{"formula": "Zr4Al2CN", "sg": "P-3m1", "xc": "r²SCAN", "electronic density of states near the Fermi level (within about 0.2 eV) [states/eV per atom]": 0.349}
{"formula": "ordered CoGe0.4Si0.6", "sg": "P4/mmm", "xc": "SevenNet-0 (machine-learned potential)", "atomic volume [Å³ per atom]": 11}
{"formula": "KSnPBr2", "sg": "P-6m2", "xc": "PET-MAD-S 1.6 (machine-learned potential)", "atomic volume [Å³ per atom]": 32}
{"formula": "ordered GeS0.25Se0.75", "sg": "Pm", "xc": "LDA", "electron effective mass m* [m0]": 0.23}
{"formula": "lead zirconium oxide PbZrO3", "sg": "Amm2", "xc": "GGA-PBE", "unit-cell parameter a [Å]": 4.163, "b-axis lattice constant [Å]": 5.924, "lattice parameter c [Å]": 6.082, "volumetric mass density [g/cm3]": 7.669, "mean nearest-neighbor separation [Å]": 2.110, "experimental value": "a = 4.134, b = 5.89, c = 5.897 Å (diffraction, on the paper's own axes); PbZrO3 (Pbam): density = 8.3 g/cm³"}
{"formula": "nickel silicide NiSi2", "sg": "I4/mcm", "case": "+1.6% equibiaxial strain in (001)", "xc": "LDA", "electronic density of states near the Fermi level (within about 0.2 eV) [states/eV per atom]": 0.334, "E_strained − E_unstrained [meV/atom]": 7.494, "avg. in-plane stress (+ = tension) [GPa]": 5.997}
{"formula": "HfTa2Nb2N5", "sg": "I4mm", "xc": "GGA-PBEsol", "electronic density of states near the Fermi level (within about 0.2 eV) [states/eV per atom]": 0.356}
{"formula": "titanium tantalum germanide TiTaGe2", "sg": "Pmm2", "case": "+2.4% equibiaxial strain in (001)", "xc": "GGA-PBEsol", "unit-cell parameter a [Å]": 3.030, "b-axis lattice constant [Å]": 4.311, "lattice parameter c [Å]": 5.026, "volumetric mass density [g/cm3]": 9.462, "mean nearest-neighbor separation [Å]": 2.741, "shortest Ta nearest-neighbour distance [Å]": 2.755}